First-principles data

crystal & symmetry & case & experimental value & functional & result \\
\hline
monoclinic LaSnF5 & P21/m, monoclinic & spin-paired calculation & - & r2SCAN+rVV10 & atomic volume 16.8 A^3/atom \\
AuSe & C2/m & - & - & HSE06 with spin-orbit coupling & offset of the lowest direct bandgap above the fundamental bandgap (HSE06 hybrid functional with spin–orbit interaction) 1.20 eV; HSE06 band gap reduction due to spin-orbit coupling 0.03 eV \\
PdB3 & P4/mmm & - & - & r2SCAN & calculated density 5.75 g/cm3; formation energy ΔEcp relative to the most competing phases 364 meV/atom; atomization energy per atom 5.41 eV per atom; density of states at the Fermi energy 0.53 per eV per atom \\
tetragonal CsFe2P4 & I4/mmm, tetragonal & double counting: fixed, bands: pbesol, kelvin: 600 & - & PBEsol+DMFT at 600 K with a fixed double counting, paramagnetic & paramagnetic DMFT band gap 0.0 eV; mass enhancement m*/m from DFT+DMFT 1.32; DMFT Sommerfeld coefficient per mole of formula units 7.8 mJ/(mol K²); DMFT long-time local moment along one axis in the paramagnetic state, maximum over sites 0.29 Bohr magnetons; largest single-axis instantaneous local moment from dynamical mean-field theory 1.72 Bohr magnetons \\
cubic TiTa3N4 & Pm-3m, cubic & - & - & r2SCAN & B0 342 GPa \\
(010)-oriented orthorhombic ZnGaAlAs2S surface & Pmn21, orthorhombic & - & - & r2SCAN & E_vac − E_VBM 4.92 eV \\
monoclinic Y11Sb5O28 & Pm, monoclinic & - & - & r2SCAN & formation energy ΔEcp relative to the most competing phases 18 meV/atom \\
gamma-Si3N4 & Fd-3m & - & band gap 5.05 eV (γ, spinel, direct) & HSE06 & calculated band-gap energy 4.76 eV \\
Ca3ZrO5 & C2/m & - & - & r2SCAN+rVV10 & net magnetization 0.00 μB/atom \\
monoclinic Ta2NO7 & Pm, monoclinic & - & - & r2SCAN+rVV10 & atomic volume 14.7 A^3/atom \\
tetragonal SbF3 & P4212, tetragonal & spin-paired calculation & SbF3 (Ama2): volume 16.76 Å³/atom (diffraction) & r2SCAN & atomic volume 22.2 A^3/atom \\
triclinic Cu2Ge2MoTe5 & P-1, triclinic & - & - & r2SCAN+rVV10 & calculated density 6.46 g/cm3; formation energy ΔEcp relative to the most competing phases 72 meV/atom; atomization energy per atom 3.58 eV per atom; density of states at the Fermi energy 0.14 per eV per atom \\
triclinic LiAl(CO3)2·10H2O & P-1, triclinic & - & - & r2SCAN+rVV10 & calculated density 1.83 g/cm3; formation energy ΔEcp relative to the most competing phases 23 meV/atom; atomization energy per atom 4.14 eV per atom \\
La2CuNiO5 & C2/c & - & - & r2SCAN+U & net magnetization 0.00 μB/atom \\
triclinic GaAl3O6 & P-1, triclinic & - & - & r2SCAN & enthalpy of formation -2.99 eV per atom \\
orthorhombic ScClF6 & Cmcm, orthorhombic & - & - & diffusion Monte Carlo on cohesion (with LDA's fixed nodes, against r2SCAN) & cohesive energy correction ΔE_coh from diffusion quantum Monte Carlo -0.10 eV per atom \\